DFT results

When C12H12N2Te2 (space group P-1) (+3% strain applied along the [001] axis) is calculated with r²SCAN+D3(BJ), the V/N is 11 Å³/atom. Experimentally, unstrained C12H12N2Te2 (P-1) has a volume of 11.63 Å³/atom (93 K, diffraction).
We ran r²SCAN+rVV10 on Pt5ZnAl2 (space group Cmmm) (remark: doubtful: it includes the strain energy of another functional's geometry) and found that its E_f is -0.8 eV per atom.
When TiCo7 (space group Fm-3m) is calculated with MEAM (force field), the minimum optical phonon frequency ω_min at the Γ point (imaginary modes negative) is -55.40 cm⁻¹.
When VFe6Ni7 (space group P4/mmm) is calculated with DFT-r2SCAN (remark: doubtful: it includes the strain energy of another functional's geometry), the E_f is -0.1 eV per atom.
We ran revTPSS on zirconium titanate (space group I4_1md) and found that its effective mass of electrons is 1.19 m_e.
We ran DFT-r2SCAN on SrBi2TiO6 (space group R3) (remark: doubtful) and found that its effective mass of electrons is 1.82 m_e.
When Mg2PbZnTe4 (space group Cm) (using the Mg2CdZnTe4 cell parameters) is calculated with DSH, the theoretical energy band gap is 1.3 eV.
When ε-FeSi (space group P213) (-3% biaxial strain in the (110) plane) is calculated with DFT-HSE06, the V/N is 10 Å³/atom.
When magnesium metasilicate post-perovskite (space group Cmcm) is calculated with DFT-r2SCAN, the theoretical energy band gap is 6.0 eV. Experiment gives MgSiO3 (enstatite, Pbca) a band gap of 8.8 eV (300 K, normal-incidence specular reflectance).
When In4S4TeSe (space group Cm) is calculated with HSE06+D3, the average first-shell bond length around the In site is 2.595 Å.
We ran MACE-MPA-0 (machine-learned potential) on YMn2PbSi (space group I4mm) (remark: not the ground state) and found that its elastic stiffness constant C44 is 59.82 GPa and its Poisson's ratio from the Hill-averaged bulk and shear moduli is 0.246.
When infinite-layer LaNiO2 (at a pressure of 15 GPa) is calculated with HSEsol, the magnetic moment per atom is 0.2 μB/atom.
We ran r²SCAN+rVV10 on Sn6H18F2N2Pd (space group C2/m) and found that its shortest Sn–neighbor distance in the first coordination shell is 1.702 Å and its maximum first-shell bond length around tin is 1.717 Å.
We ran MACE-MPA-0 (machine-learned potential) on Pb3CdS4 (space group P4/mmm) (P4mm ordering) and found that its V/N is 26 Å³/atom.
We ran DFT-PBEsol on KNbN2 (space group Fd-3m) and found that its V/N is 21 Å³/atom.
We ran DFT-r2SCAN on HfTi4N (space group C2/c) and found that its unit cell dimension a is 13.27 Å, its cell length b is 5.223 Å, its c is 5.687 Å, its theoretical density is 6.709 g/cc, its average nearest-neighbor distance is 2.220 Å and its interaxial angle β in the conventional cell is 105.3 degrees.
We ran SevenNet-0 (machine-learned potential) on Ir4Au5Ni (space group P4/mmm) (remark: without LO-TO splitting) and found that its maximum zone-center phonon frequency (no LO-TO splitting) is 172 cm⁻¹.
We ran DFT (LDA) on C6H6O7 (space group P212121) (at 2 GPa) (remark: doubtful) and found that its harmonic mean of the directional hole effective masses is 7.620 m_e.
When Cd2SnSe3S (space group Cm) is calculated with DFT-HSE06, the V/N is 30 Å³/atom.
When potassium manganese fluoride (space group I4/mcm) (+1.5% strain applied along the [001] axis) is calculated with PBEsol+DMFT (remark: not the ground state), the maximum dynamically screened moment of a d shell in the paramagnetic state is 4.912 μ_B and the maximum instantaneous local moment of a d shell is 4.921 μ_B.
We ran r²SCAN+rVV10 on Mg2TeCl2 (space group P-3m1) and found that its effective mass of electrons is 0.40 m_e.
When Ti3ZrO (space group Pm-3m) is calculated with DFT-PBEsol, the bulk modulus B0 is 150 GPa.
When Mn3N (space group P6_322) (-1.6% (10-10) biaxial strain) is calculated with SevenNet-l3i5 (machine-learned potential), the E_strain is 4.921 meV/atom and the mean in-plane stress (negative in compression) is -4.686 GPa.
We ran PET-OMAD-S (machine-learned potential) on KGa6 (space group Pm-3m) (remark: without LO-TO splitting) and found that its maximum zone-center phonon frequency (no LO-TO splitting) is 354 cm⁻¹.